{"compound": "SnGe5C2", "space_group": "#156", "method": "rev-vdW-DF2", "mean atomic volume [Å³ per atom]": 18}
{"compound": "HfRuPdSi2", "space_group": "#119", "system": "cell parameters taken from HfRuNiSi2", "method": "DFT (PBEsol)", "calculated E_g [eV]": 0.0}
{"compound": "α-tungsten diphosphide", "method": "DFT (PBEsol)", "mean atomic volume [Å³ per atom]": 14, "measured": "volume 14.60 Å³/atom (diffraction)"}
{"compound": "PdAu7", "space_group": "Cmmm", "system": "-3% uniaxial strain along [100], other dimensions held", "method": "EAM (force field)", "energy difference ΔE with respect to the unstrained lattice [meV atom⁻¹]": 11.70, "uniaxial stress (tension positive) [GPa]": -7.919}
{"compound": "Ga3Al5N8", "space_group": "#156", "system": "ordered P3m1 structure with 25% unlike-atom pairs", "method": "DFT (PBE)", "remark": "doubtful: it includes the strain energy of another functional's geometry", "energy relative to the P3m1 ordering with 38% unlike pairs [meV atom⁻¹]": 0.054}
{"compound": "Zn4SeS3", "space_group": "P-43m", "method": "Stillinger-Weber (force field)", "mean atomic volume [Å³ per atom]": 21}
{"compound": "BiSbTe3", "space_group": "#160", "system": "(0001) plane strained biaxially by -0.75%", "method": "PBE+D3(BJ)", "strain component in the direction normal to (0001) [%]": 0.825}
{"compound": "rock-salt ZrC", "space_group": "Fm-3m", "system": "+2.4% biaxial strain in the (110) plane", "method": "DFT (PBEsol)", "mean atomic volume [Å³ per atom]": 13, "measured": "unstrained ZrC (Fm-3m): volume 12.98 Å³/atom (298 K, diffraction)"}
{"compound": "Pb3Ge3WO12", "space_group": "R3", "system": "+2% biaxial strain in the (0001) plane", "method": "DFT (PBE)", "calculated direct band gap [eV]": 3.753}
{"compound": "AgTlTe2", "space_group": "#119", "method": "DFT (r2SCAN)", "average v_F [10⁵ m/s]": 8.445}
{"compound": "alpha-gallium(III) fluoride", "method": "SevenNet-l3i5 (machine-learned potential)", "mean atomic volume [Å³ per atom]": 12, "measured": "volume 11.77 Å³/atom (293 K, diffraction)"}
{"compound": "TaNbS2Se2", "system": "sheet, +0.8% biaxial strain in its plane", "method": "AM05", "average DOS within approximately ±0.2 eV of the Fermi level [states/eV per atom]": 0.524, "energy difference ΔE with respect to the unstrained lattice [meV atom⁻¹]": 1.275, "average in-plane stress σ_2D (+ tensile, − compressive) [N/m]": 0.824}
{"compound": "rock-salt SnTe", "space_group": "Fm-3m", "system": "-1% biaxial strain in the (001) plane", "method": "DFT-LDA", "remark": "without LO-TO splitting", "maximum zone-center phonon frequency (no LO-TO splitting) [1/cm]": 48, "measured": "unstrained SnTe (rock salt, Fm-3m): zone-centre TO phonon 3.2 meV (4 K)"}
{"compound": "TiNi15Al4", "space_group": "P4/mmm", "system": "-0.75% biaxial strain in the (110) plane", "method": "DFT (PBEsol)", "mean atomic volume [Å³ per atom]": 11}
{"compound": "ZnGeSi2N4", "space_group": "I-4", "method": "DFT (PBEsol)", "mean atomic volume [Å³ per atom]": 11}
{"compound": "MoTeC2Se2", "space_group": "#10", "method": "SevenNet-0 (machine-learned potential)", "remark": "doubtful: it relaxed to a cell whose proportions differ from the given one's by over 8%; without LO-TO splitting", "maximum zone-center phonon frequency (no LO-TO splitting) [1/cm]": 797}
{"compound": "Cs2AgGaCl6", "space_group": "#164", "system": "uniaxial strain ∥ [0001]: +1.6%", "method": "PW91", "m_e* [m_0]": 0.75}
{"compound": "InAl5N6", "space_group": "#8", "method": "HSE06@PBE", "calculated E_g [eV]": 3.9}
{"compound": "diindium trisulfide", "system": "two-dimensional crystal, cell parameters taken from Sb2S3", "method": "DFT (PBEsol)", "calculated direct band gap [eV]": 1.684}
{"compound": "NbRu4MoC6", "space_group": "#187", "system": "uniaxial strain ∥ [0001]: +3%", "method": "DFT (PBEsol)", "mean atomic volume [Å³ per atom]": 10}
{"compound": "MgHgTe10", "space_group": "C2/m", "system": "at 2 GPa", "method": "PBE+SOC", "average DOS within approximately ±0.4 eV of the Fermi level [states/eV per atom]": 0.355}
{"compound": "HfTiGe2Si2", "space_group": "#5", "system": "uniaxial strain ∥ [001]: -1.6%", "method": "DFT (PBE)", "mean atomic volume [Å³ per atom]": 16}
{"compound": "Ta2Mo2SeTe7", "space_group": "Pm", "system": "+0.75% biaxial strain in the (001) plane", "method": "r2SCAN+rVV10", "a-axis lattice constant [angstrom]": 6.449, "b [angstrom]": 3.539, "c [angstrom]": 13.57, "mass density [g/cc]": 8.199, "average nearest-neighbor distance [angstrom]": 2.724, "minimum first-shell distance around Te [angstrom]": 2.694}
{"compound": "PdNiGe2", "space_group": "#31", "system": "uniaxial strain ∥ [001]: +1.5%", "method": "DFT (PBEsol)", "calculated E_g [eV]": 0.0}
{"compound": "Si9C", "space_group": "#8", "method": "DFT (PBEsol)", "average first-shell bond length around the Si site [angstrom]": 2.287}
{"compound": "Si5Sn", "space_group": "R32", "method": "DFT (PBEsol)", "average DOS within approximately ±0.2 eV of the Fermi level [states/eV per atom]": 0.391}
{"compound": "mercury(II) selenide", "space_group": "#152", "system": "cell parameters taken from HgS", "method": "DFT (r2SCAN)", "average DOS within approximately ±0.4 eV of the Fermi level [states/eV per atom]": 0.342}
{"compound": "CuCdZn4O6", "space_group": "#8", "method": "DFT (PBE)", "average DOS within approximately ±0.4 eV of the Fermi level [states/eV per atom]": 0.252, "spin polarisation in the vicinity of the Fermi level [%]": -65.47, "largest single-site spin moment (m_max) [μB]": 0.576}
{"compound": "Ti3SiSe8", "space_group": "C2/m", "system": "-2.4% biaxial strain in the (100) plane", "method": "GFN1-xTB (tight binding)", "mean atomic volume [Å³ per atom]": 18}
{"compound": "2H-carborundum", "space_group": "#186", "system": "starting from the wurtzite structure", "method": "DFT-LDA", "remark": "doubtful: it includes the strain energy of another functional's geometry", "ΔE relative to P3m1 [meV atom⁻¹]": -815.1}
{"compound": "Ru2IrAg", "space_group": "#25", "system": "(001) plane strained biaxially by -0.5%", "method": "DFT-LDA", "average DOS within approximately ±0.4 eV of the Fermi level [states/eV per atom]": 1.125}
{"compound": "CoNiCu2", "space_group": "#156", "system": "(0001) plane strained biaxially by -1%", "method": "DFT (PBE)", "a-axis lattice constant [angstrom]": 2.490, "c [angstrom]": 8.397, "mass density [g/cc]": 9.014, "average nearest-neighbor distance [angstrom]": 2.474, "minimum first-shell distance around Ni [angstrom]": 2.458, "maximum distance from Ni to its first-shell neighbors [angstrom]": 2.559}